Compound & Space group & Case & Functional & Remark & Result & measured \\
\hline
hübnerite (manganese tungstate) & - & - & CHGNet 0.3.0 (machine-learned potential) & - & atomic volume 12.2 A^3/atom & volume 11.50 Å³/atom (diffraction) \\
Ag$_2$Co$_2$PtAl$_5$ & C2/m & - & DFT-PBEsol & - & D(E) averaged from about 0.2 eV below to about 0.2 eV above E$_F$ 0.441 states/eV per atom & - \\
Nb$_3$TiSi$_2$Sn$_2$ & P3m1 & - & DFT-PBEsol & - & atomic volume 18.6 A^3/atom & - \\
Zr$_3$Ni$_4$Si$_3$Ge & Imm2 & - & AM05 & - & computed electronic band gap 0.00 eV & - \\
CuZnS$_2$O$_8$ & C2/m & +1.5% (001) biaxial strain & hybrid DFT (HSE06) & - & magnetization M 0.08 μB/atom & - \\
PuAl2 & Fd-3m & - & DFT-PBEsol & not the ground state & single-crystal elastic constant C44 26.46 GPa; maximum local spin moment 5.044 μB; isotropic Poisson ratio (VRH) 0.310; polycrystalline P-wave velocity 3.842 km s⁻¹; S-wave velocity of the polycrystalline material 2.017 km s⁻¹; θ$_D$ from the mean sound velocity 250.9 K & - \\
TaSe$_2$ & R$\bar{3}$m & - & rVV10 & - & ΔH$_f$ -0.71 eV atom⁻¹ & - \\
Y$_6$ScGaN$_8$ & P2/m & - & SevenNet-l3i5 (machine-learned potential) & - & lowest optical phonon frequency at Γ (imaginary shown as negative) 23.99 cm⁻¹ & - \\